Simulation summary

TaNbO5 [Pmn21], +2% uniaxial deformation along [001]
functional: DFT-PBE
maximum first-shell bond length around oxygen: 2.302 Å
average strain perpendicular to the loading direction: -0.669 %

TiMoH [Cm]
functional: DFT-r2SCAN
electronic density of states near the Fermi level (within about 0.2 eV): 0.681 states/eV per atom
mean Fermi velocity ⟨vF⟩: 3.811 10⁵ m/s

Pb2BiTaO6 [P4/mmm], 6 GPa
functional: DFT-r2SCAN
electronic density of states near the Fermi level (within about 0.2 eV): 0.190 states/eV per atom

WMoO6 [Pmma]
functional: rSCAN
remark: doubtful
me*: 0.25 mₑ

Pt4GeSi3 [Cmc21], -0.5% biaxial strain in the (001) plane
functional: DFT-PBEsol
electronic density of states near the Fermi level (within about 0.4 eV): 0.251 states/eV per atom
E_strain: 0.701 meV atom⁻¹
direction-averaged in-plane stress σip (positive for tension): -1.370 GPa

calcium cyanamide [R-3m], +4.5% [0001]/[1-100] shear strain
functional: HSE06@PBE
computed Eg (direct): 5.508 eV

LiNbSe3 [R-3c]
functional: vdW-DF-cx
volume: 22 Å^3/atom

Sn2CGe [R3m]
functional: DFT-PBEsol
unit-cell parameter a: 3.899 Å
lattice parameter c: 19.84 Å
density: 6.141 g cm⁻³
mean NN distance: 2.316 Å
minimum first-shell distance around Sn: 2.197 Å
maximum first-shell bond length around tin: 2.331 Å

MoSiC2 [P3m1]
functional: MACE-MPA-0 (machine-learned potential)
remark: without LO-TO splitting
maximum zone-center phonon frequency (no LO-TO splitting): 726 cm-1

orthorhombic tridymite (silica) [C2221], (001) biaxial strain, ε = +2.4%
functional: PET-MAD-S 1.6 (machine-learned potential)
E_strain: 3.337 meV atom⁻¹
direction-averaged in-plane stress σip (positive for tension): 1.612 GPa

CdHgSeTe [Pmm2]
functional: PET-OMat-S (machine-learned potential)
lowest optical-branch frequency at the BZ center (negative for an imaginary mode): 23.57 cm-1

In3GaSe3S, two-dimensional (2D) nanosheet, biaxially strained in plane by +1.5%
functional: DFT-PBEsol
remark: without LO-TO splitting
maximum zone-center phonon frequency (no LO-TO splitting): 290 cm-1

dimolybdenum nitride [I41/amd], +3.6% biaxial (001) strain at constant perpendicular cell length
functional: DFT-PBEsol
electronic density of states near the Fermi level (within about 0.2 eV): 0.727 states/eV per atom
E_strain: 66.62 meV atom⁻¹
direction-averaged in-plane stress σip (positive for tension): 22.84 GPa

cubic rhenium trioxide [Pm-3m]
functional: r2SCAN+SOC
Hill-averaged Poisson ratio: 0.279
longitudinal wave speed cL in a polycrystal: 7.788 km/s
transverse elastic wave velocity in the polycrystal: 4.314 km/s
Debye characteristic temperature from elastic data: 606.2 K
experiment: Poisson's ratio 0.235 (cubic, 293 K, Hill average from single-crystal elastic constants, resonance), Debye temperature 460 K (ReO3 type, calorimetric, from low-temperature specific heat)

Sn5GeSi4 [R3m], +2% biaxial strain in the (11-20) plane, other dimensions held
functional: DFT-PBE
computed VBM–CBM gap: 0.0 eV

K2MgZnH6 [Fm-3m]
functional: DFT-PBEsol
remark: doubtful: the gap is so narrow that the bands may be inverted
harmonic mean of the directional hole effective masses: 0.439 mₑ

WMo [Imma], +1.2% uniaxial deformation along [010]
functional: DFT-PBEsol
volume: 16 Å^3/atom

Ta2O5 [C2/m], +2% biaxial strain in the (100) plane
functional: DFT-PBE
unit-cell parameter a: 8.662 Å
lattice parameter b: 6.870 Å
lattice parameter c: 6.067 Å
density: 5.496 g cm⁻³
mean NN distance: 1.898 Å
minimum first-shell distance around O: 1.871 Å
experiment: unstrained Ta2O5 (phase not stated): density 8.2 g/cm³ (printed as specific gravity)

GaAlO3 [Cm], (001) biaxial strain, ε = +0.8%
functional: PET-MAD-S 1.6 (machine-learned potential)
volume: 10 Å^3/atom

H2SeO4 [P212121]
functional: DFT (LDA)
remark: doubtful
harmonic mean of the directional hole effective masses: 4.411 mₑ

hafnium nitride [P63/mmc], +2.4% uniaxial deformation along [0001]
functional: revPBE
remark: doubtful
mean Fermi velocity ⟨vF⟩: 4.967 10⁵ m/s

MnS [Fm-3m]
functional: DFT-PBEsol
remark: not the ground state; doubtful
net magnetic moment μ: 2.1 μB/atom

rutile-type CaBr2 [P42/mnm], at 3 GPa
functional: MACE-MPA-0 (machine-learned potential)
volume: 31 Å^3/atom
experiment: CaBr2 (Pnnm) at ambient pressure: volume 32.74 Å³/atom (diffraction)

ScAlAs2 [P4/mmm]
functional: DFT (LDA)
computed VBM–CBM gap: 0.0 eV

Mo4IrPt3 [Pmm2], -1.5% biaxial strain in the (001) plane
functional: DFT (LDA)
remark: doubtful
E_strain: 14.28 meV atom⁻¹

NbWAl [P-6m2]
functional: MACE-MPA-0 (machine-learned potential)
lowest optical-branch frequency at the BZ center (negative for an imaginary mode): -150.5 cm-1

K3TaO8 [I-42m], -1.5% biaxial strain in the (001) plane
functional: PET-OMAD-S (machine-learned potential)
volume: 15 Å^3/atom

Cd2SnSe2Te [Imm2]
functional: PET-OMat-S (machine-learned potential)
lowest optical-branch frequency at the BZ center (negative for an imaginary mode): -31.88 cm-1

SiSn [F-43m]
functional: PW91
E_f: 0.2 eV/atom

Cd3Zn5 [Pmm2]
functional: PET-MAD-S 1.6 (machine-learned potential)
remark: doubtful: it relaxed to a cell whose proportions differ from the given one's by over 8%; without LO-TO splitting
maximum zone-center phonon frequency (no LO-TO splitting): 199 cm-1

Sr6CN2Te [P4/mmm], at 6 GPa
functional: DFT-PBEsol
volumetric change: -9.646 %

BaSrHf2O6 [I-42m]
functional: HSE06@PBE
computed Eg (direct): 5.733 eV